DFT results

- ordered BaTi0.5Hf0.5O3 (Fm-3m, no. 225): PBEsol average electronic part of the relative permittivity 5.553, orientationally averaged refractive index in the long-wavelength limit 2.356, n_e − n_o 0.000
- InGaO3 (R-3, no. 148): PBEsol average electronic part of the relative permittivity 4.776, orientationally averaged refractive index in the long-wavelength limit 2.185
- Ga4Al2P5N (C2, no. 5): r2SCAN average electronic part of the relative permittivity 8.711, orientationally averaged refractive index in the long-wavelength limit 2.951
- ordered Sc0.6Al0.4N (C2/m, no. 12): PBEsol average electronic part of the relative permittivity 8.750
- YSc2InN4 (P2/m, no. 10): PBEsol (remark: doubtful) average electronic part of the relative permittivity 10.44, orientationally averaged refractive index in the long-wavelength limit 3.231
- 3C-AlN: PBEsol average electronic part of the relative permittivity 4.681, orientationally averaged refractive index in the long-wavelength limit 2.163, n_e − n_o 0.000 [observed: electronic permittivity 4.2 (zinc blende); AlN (wurtzite, P63mc): refractive index 2.15 (300 K, infrared)]
- SnGeSi10 (Cm): PBE (remark: doubtful) average electronic part of the relative permittivity 14.15, orientationally averaged refractive index in the long-wavelength limit 3.762
- KAgO2 (P2_1/c, no. 14): PBEsol (remark: doubtful) average electronic part of the relative permittivity 6.482, orientationally averaged refractive index in the long-wavelength limit 2.546
- ordered AgBr0.25Cl0.75 (P-43m, no. 215): r2SCAN average electronic part of the relative permittivity 3.640, orientationally averaged refractive index in the long-wavelength limit 1.908, n_e − n_o 0.000
- CdTa2O6 (C2/m): PBEsol average electronic part of the relative permittivity 4.540, orientationally averaged refractive index in the long-wavelength limit 2.131
- Sn3GeO8 (C222): PBEsol average electronic part of the relative permittivity 4.215, orientationally averaged refractive index in the long-wavelength limit 2.053
- ordered Ga0.5Al0.5N (Pmn2_1, no. 31): PBE average electronic part of the relative permittivity 5.077, orientationally averaged refractive index in the long-wavelength limit 2.253 [observed: Ga0.5Al0.5N (alloy, P63mc): electronic permittivity 4.4 (film, in the basal plane, infrared ellipsometry)]
- IrSbS (Pmn2_1, no. 31): PW91 (remark: doubtful) average electronic part of the relative permittivity 15.78, orientationally averaged refractive index in the long-wavelength limit 3.973
- ordered AlP0.25Sb0.25As0.5 (I-4, no. 82): PBEsol (remark: doubtful) average electronic part of the relative permittivity 10.04, orientationally averaged refractive index in the long-wavelength limit 3.169
- InGa2Al3P3As3 (Cm, no. 8): PBEsol (remark: doubtful) average electronic part of the relative permittivity 10.44, orientationally averaged refractive index in the long-wavelength limit 3.231
- chalcopyrite CuAlS2: r2SCAN average electronic part of the relative permittivity 5.999, orientationally averaged refractive index in the long-wavelength limit 2.449 [observed: refractive index 2.4 (chalcopyrite)]
- vacancy-ordered double perovskite Rb2PtCl6 (Fm-3m, no. 225): PBEsol average electronic part of the relative permittivity 3.091, orientationally averaged refractive index in the long-wavelength limit 1.758, n_e − n_o 0.000 [observed: refractive index 1.817 (powder, at 589 nm, grain immersion in white light)]
- α-cristobalite GeO2 (P41212): PBE average electronic part of the relative permittivity 2.897, orientationally averaged refractive index in the long-wavelength limit 1.702, n_e − n_o -0.009 [observed: GeO2 (P42/mnm): electronic permittivity 4.1 (in the basal plane); GeO2 (hexagonal, P3121): size of the birefringence 0.04; GeO2 (phase not stated): refractive index 1.708 (at 589 nm, 4-coordinate polymorph)]
- CsTlTiF6 (P3m1, no. 156): PBEsol average electronic part of the relative permittivity 2.733
- rocksalt LiCl (Fm-3m, no. 225): PBEsol average electronic part of the relative permittivity 3.072, orientationally averaged refractive index in the long-wavelength limit 1.753, n_e − n_o 0.000 [observed: electronic permittivity 2.75, refractive index 1.662 (at 589 nm, 298 K)]
- Sc3InGa2N6 (Cm, no. 8): r2SCAN average electronic part of the relative permittivity 8.377, orientationally averaged refractive index in the long-wavelength limit 2.894
- YAlO3 (R-3c): PBEsol average electronic part of the relative permittivity 4.278, orientationally averaged refractive index in the long-wavelength limit 2.068, n_e − n_o -0.046 [observed: YAlO3 (Pnma): refractive index 1.938 (at 589 nm), size of the birefringence 0.017 (single crystal, at 589 nm); YAlO3 (orthorhombic distorted perovskite (Pbnm), Pnma): electronic permittivity 3.7 (single crystal, along c, 300 K, spectroscopic ellipsometry)]
- Pb2ZrSnO6 (Fm-3m, no. 225): PBE average electronic part of the relative permittivity 6.461, orientationally averaged refractive index in the long-wavelength limit 2.542, n_e − n_o 0.000
- ordered Sc0.25In0.25Ga0.5N (P2/m, no. 10): PBEsol (remark: doubtful) average electronic part of the relative permittivity 9.433
- rocksalt RbH (Fm-3m, no. 225): PBEsol average electronic part of the relative permittivity 2.957
- MgZn4S3O2 (Imm2, no. 44): r2SCAN average electronic part of the relative permittivity 4.924, orientationally averaged refractive index in the long-wavelength limit 2.219
- HfZr2TiO8 (Amm2): r2SCAN average electronic part of the relative permittivity 5.478, orientationally averaged refractive index in the long-wavelength limit 2.341
- fluorite-type MgF2 (Fm-3m, no. 225): PBEsol average electronic part of the relative permittivity 2.167, orientationally averaged refractive index in the long-wavelength limit 1.472, n_e − n_o 0.000 [observed: MgF2 (P42/mnm): size of the birefringence 0.012 (single crystal, at 589.3 nm); MgF2 (rutile, P42/mnm): electronic permittivity 1.91; MgF2 (tetragonal, P42/mnm): refractive index 1.38 (anisotropic)]
- Y2Sc2In2GaN7 (Imm2, no. 44): PBEsol (remark: doubtful) average electronic part of the relative permittivity 9.966, orientationally averaged refractive index in the long-wavelength limit 3.157
- SnSi2Ge3N8 (Pm): r2SCAN average electronic part of the relative permittivity 4.811
- ordered Mg0.5Cd0.5Se0.5S0.5 (Cm, no. 8): PBEsol average electronic part of the relative permittivity 5.518, orientationally averaged refractive index in the long-wavelength limit 2.349
- Mg4TeS3 (Pm-3m): PBEsol average electronic part of the relative permittivity 6.235, orientationally averaged refractive index in the long-wavelength limit 2.497, n_e − n_o 0.000